Simulation summary

monoclinic MnFe$_{4}$PtNi$_{2}$ (space group Cm), (010) surface plane, 6.8 Å thick film by optPBE-vdW → net spin moment 2.04 Bohr magnetons per atom
monoclinic BaAs$_{3}$ (space group P2$_{1}$/c), (010) surface plane, 11.7 Å thick film by HSEsol → electron work function 4.07 eV
trigonal Cs$_{3}$F$_{2}$Cl (space group P$\bar{3}$m1), (11$\bar{2}$0) surface plane, 11.0 Å thick film by HSE → surface formation energy 0.19 J/m²
hexagonal Al$_{2}$PAs (space group P$\bar{6}$m2) by GGA-PBEsol → E$_{f}$ -0.33 eV per atom
MgY3Cu8 (space group Cm), Au substituting for Cu (site 3 of 4), 1 in 24 by PET-OMAD-S (machine-learned potential) → substitutional energy -0.88 eV
monoclinic InGa$_{2}$Al$_{2}$Sb$_{5}$ (space group Cm) by r²SCAN → harmonic mean of the directional hole effective masses 0.131 m_e
orthorhombic LiAgAl$_{2}$Sn$_{2}$Se$_{8}$ (space group Imm2) by SevenNet-0 (machine-learned potential) → volume per atom 24.3 Å³/atom
orthorhombic ScPtAl (space group Pnma), (001) surface plane, 3.8 Å thick film by r²SCAN → surface formation energy 1.57 J/m²
monoclinic Pd$_{2}$Au$_{8}$Al (space group C2/m), (100) surface plane, 20.7 Å thick film by r²SCAN → surface formation energy 1.29 J/m²
La2AlSi (space group Amm2), (010) surface, 6.7 Å film by GGA-PBEsol → electron work function 3.20 eV
orthorhombic Ti$_{3}$V (space group Cmcm) by GGA-PBEsol → E$_{f}$ 0.06 eV per atom
tetragonal Ti$_{2}$ZnGa (space group P4/mmm), Pb atom occupying a Ga lattice site, 1 of 8 replaced by r²SCAN → lattice parameter a 4.002 Å, length of lattice vector c 3.899 Å, mean dopant-site bond length (CN = 12) 2.878 Å, change in average atomic volume 1.971 %
K2TeBr6 (space group P21/c), Cl substituting for Br (site 1 of 3), 4.17% Cl by GW (G0W0 from PBE) → computed largest energy gap near the Fermi level 3.920 eV, computed ε(lowest unoccupied) − ε(highest occupied) 3.920 eV; vs expt.: undoped K2TeBr6 (P21/c): optical gap = 2.17 eV (optical)
triclinic In$_{2}$Ga$_{5}$Sb$_{7}$ (space group P1), Sn atom occupying a Sb lattice site (site 5 of 7), 1 of 14 replaced by HSE → computed largest energy gap near the Fermi level 0.353 eV, computed ε(lowest unoccupied) − ε(highest occupied) 0.000 eV
BaCo2Ge2 (space group I4/mmm), (100) surface, 9.9 Å film by HSE → DOS near E$_{F}$ (about ±0.2 eV) 0.477 states/eV per atom
monoclinic SnGe$_{3}$Si$_{6}$ (space group Cm), neutral vacant Si site (site 4 of 6), 30-site supercell, all Δμ = 0 relative to the elemental phases by GGA-PBEsol (remark: doubtful) → defect formation enthalpy ΔH$_{f}$ 2.45 eV
SrO2 (space group Cmcm) by HISS → computed largest energy gap near the Fermi level 5.364 eV, computed ε(lowest unoccupied) − ε(highest occupied) 5.364 eV
monoclinic CaLa$_{2}$CoBi (space group P2/m), Sr atom occupying a La lattice site, 1 of 12 replaced by MACE-MPA-0 (machine-learned potential) → substitutional energy 0.60 eV
hexagonal NbAu$_{2}$ (space group P6/mmm) by r2SCAN+SOC → volume per atom 17.1 Å³/atom; vs expt.: volume = 16.69 Å³/atom (diffraction)
orthorhombic Ag$_{3}$AuIn$_{8}$ (space group Ibam) by SG4 → DOS near E$_{F}$ (about ±0.4 eV) 0.365 states/eV per atom
tetragonal Sc$_{3}$Ir$_{2}$Cu (space group P4/mmm), (110) surface plane, 8.9 Å thick film by HSE → DOS near E$_{F}$ (about ±0.2 eV) 0.557 states/eV per atom
In3Te2SeS (space group P-1) by DFT-LDA → DOS near E$_{F}$ (about ±0.4 eV) 0.260 states/eV per atom
monoclinic LiMnF$_{4}$ (space group P2$_{1}$/c) by r²SCAN → computed electronic band gap 1.46 eV
monoclinic CaC$_{2}$N$_{2}$S$_{2}$ (space group C2/c) by r²SCAN → lattice parameter a 9.757 Å, lattice parameter b 6.402 Å, length of lattice vector c 7.763 Å, angle β between the conventional lattice vectors a and c 90.33 deg; vs expt.: a = 9.617, b = 6.424, c = 7.872 Å (single crystal, single-crystal diffraction, on the paper's own axes)